InSb [Pa-3, No. 205] | revPBE | calculated energy band gap 0.00 eV [experiment: InSb (zinc blende, F-43m): band gap = 0.23 eV (literature experimental data extrapolated to 0 K)]
CdZn3F8 [C2/m, No. 12] | DFT-PBEsol | Debye temperature from elastic constants 354.6 K